Calculated properties

| crystal | symmetry | case | theory | remark | result | experiment |
|---|---|---|---|---|---|---|
| Au1 Cs1 Mg1 Te2 | Cmme | (010) biaxial strain, ε = +1.5% | r²SCAN | - | theoretical smallest direct gap 2.797 eV | - |
| ordered AuBr0.5I0.5 | P-42_1m | P = 2 GPa | DSH | - | theoretical smallest direct gap 2.750 eV | - |
| Ga1 V1 | Cmcm | (001) biaxial strain, ε = +0.75% | CHGNet 0.3.0 (machine-learned potential) | - | energy relative to the unstrained cell 0.458 meV/atom; mean in-plane stress, positive in tension 0.806 GPa | - |
| Ca1 Pb1 Te2 | R-3m | - | MS1 | - | formation energy -1.0 eV per atom | - |
| ordered CdBr0.25Cl1.75 | Pm | - | HSE06+D3(BJ) | - | shear modulus (Hill average) 11.31 GPa; Young's modulus (Hill average) 29.31 GPa; highest zone-centre vibration of the computed cell 242.2 cm⁻¹; energy of mixing from CdBr2 and CdCl2 in the R-3m structure 1.996 meV/atom; Poisson's ratio (Hill average) 0.296 | - |
| NiGe | P4/nmm | -1.5% biaxial strain in the (110) plane | PET-MAD-S 1.6 (machine-learned potential) | - | volume 13 Å³ per atom | unstrained NiGe (Pnma): volume = 13.40 Å³/atom (diffraction) |
| As1 Pd1 Sr1 | Cmcm | - | optB88-vdW | - | volume 24 Å³ per atom | - |
| Au1 Ge2 Mg1 Sr1 | I-4m2 | - | r2SCAN+SOC | - | density of states within about 0.4 eV of the Fermi level 0.225 states/eV per atom | - |
| MoRu2Al | P4/mmm | - | PBEsol | - | density of states within about 0.2 eV of the Fermi level 0.572 states/eV per atom; mean Fermi velocity 4.976 10⁵ m/s; shear modulus (Hill average) 130.2 GPa; Young's modulus (Hill average) 335.5 GPa; elastic constant C11 405.9 GPa; elastic constant C12 165.7 GPa | - |
| Al2 S3 | C2/m | - | HSE06+D3(BJ) | - | lowest optical phonon at the zone centre (negative if imaginary) 61.16 cm⁻¹ | - |
| At3 Ca4 P3 Sr2 | C2/m | - | r²SCAN | - | formation energy -1.7 eV per atom | - |
| ordered In0.75Ga0.25P0.75As0.25 | Pm | (001) biaxial strain, ε = -0.75% | HSE06 | - | theoretical band gap 1.2 eV | - |
| Cd2 Rb2 Sn1 Te4 | C2/m | - | HSE06 | - | formation energy -0.7 eV per atom | - |
| 4H-SiC | P6_3mc | - | LDA | - | volume 10 Å³ per atom | SiC (R3m): volume = 10.35 Å³/atom (diffraction) |
| Ir1 Pt10 Rh1 | C2/m | +4.5% biaxial strain in (001), no Poisson relaxation | PBEsol | without LO-TO splitting | highest zone-center phonon frequency 161 cm⁻¹ | - |
| wolframite-type ScTaO4 | - | - | r²SCAN | - | theoretical band gap 4.7 eV | - |